How well do first-principles methods describe ErPtIn (P-62m)?

Volume
- calculated, DFT-r2SCAN: 21.14 Å³/atom
- calculated, DFT-PBE: 21.63 Å³/atom
- lab: 20.89 Å³/atom (diffraction)